DFT results

With PET-OMat-S (machine-learned potential), we obtain for Ir₂Co₂SiGe in P4mm (1 + 1 superlattice) an average volume per atom of 13.1 Å³/atom.

Calculations on chalcopyrite MgSiAs₂ with r²SCAN yield an average volume per atom of 23.4 Å³/atom.

With GGA-PBEsol, we obtain for molybdenum arsenide (MoAs₂) in C2/m an average volume per atom of 16.6 Å³/atom. Experimentally, MoAs2 (C2) has a volume of 16.77 Å³/atom (diffraction).

Calculations on yttrium germanide (YGe₂) in I4₁/amd with GGA-PBEsol yield an average volume per atom of 21.1 Å³/atom.

Calculations on Sr4BiSbBr2 in P21/m (2 + 2 superlattice) with PET-OMat-S (machine-learned potential) yield an average volume per atom of 38.4 Å³/atom.

Calculations on Yb2PdPtSb2 in Pmn21 (2 + 2 superlattice) with SevenNet-l3i5 (machine-learned potential) yield an average volume per atom of 24.2 Å³/atom.

With r²SCAN, we obtain for U₂AsPS₂ in P4/nmm (1 + 1 superlattice) an average volume per atom of 20.6 Å³/atom.

With r²SCAN, we obtain for TiTaRuNi₃ intermetallic in R3m an average volume per atom of 13.1 Å³/atom.

Calculations on ordered Zr₁.₅Ti₁.₅Sn in P3̄m1 (2 + 2 superlattice) with r²SCAN yield an average volume per atom of 20.2 Å³/atom.

With r²SCAN, we obtain for Sc₄Mn₂Fe₂Si₃Ge in Pm (4 + 4 superlattice) an average volume per atom of 16.4 Å³/atom.

Calculations on HfSiO4 in I41/amd with GGA-PBEsol yield an average volume per atom of 10.7 Å³/atom. In experiments on it, the volume is 10.73 Å³/atom (diffraction).

Calculations on CoSeS in Pmn2₁ with r²SCAN yield an average volume per atom of 15.8 Å³/atom.

Calculations on Ti2Al3Pt3 in R-3m (1 + 1 superlattice) with HSE yield an average volume per atom of 15.0 Å³/atom.

With r²SCAN, we obtain for Zr₂CN in P4/mmm (1 + 1 superlattice) an average volume per atom of 12.6 Å³/atom.

Calculations on V2InC in P63/mmc with GGA-PBEsol yield an average volume per atom of 13.0 Å³/atom.

Calculations on ZnCdTi2O6 in R3 (1 + 1 superlattice) with HSE yield an average volume per atom of 10.8 Å³/atom.

Calculations on sodium strontium sulfide (Na₂SrS₂) in P3̄m1 with HSE yield an average volume per atom of 24.7 Å³/atom.

Calculations on Pb₂CdHgS₃Se in R3m (1 + 1 superlattice) with GGA-PBEsol yield an average volume per atom of 23.4 Å³/atom.

Calculations on ordered Hg₀.₅Cd₀.₅S in Cm with HSE yield an average volume per atom of 25.8 Å³/atom.

With GGA-PBEsol, we obtain for cesium potassium ruthenium iodide (CsKRuI₆) in F4̄3m (1 + 1 superlattice) an average volume per atom of 37.5 Å³/atom.

Calculations on Hf₃Zr₃MnInBi in P6̄ (1 + 1 superlattice) with MACE-MPA-0 (machine-learned potential) (remark: doubtful: it relaxed to a cell whose proportions differ from the given one's by over 8%) yield an average volume per atom of 21.8 Å³/atom.

Calculations on Rh6FeIr in P-6m2 (1 + 1 superlattice) with r²SCAN (remark: doubtful) yield an average volume per atom of 13.8 Å³/atom.

Calculations on bismuth niobium oxide (BiNbO₄) in Cmc2₁ with r²SCAN yield an average volume per atom of 13.9 Å³/atom. When BiNbO4 (P-1) is measured, the volume is 13.55 Å³/atom (diffraction).

With r²SCAN, we obtain for rutile NbO₂ an average volume per atom of 11.8 Å³/atom. Experimentally, NbO2 (I41/a) has a volume of 11.59 Å³/atom (diffraction).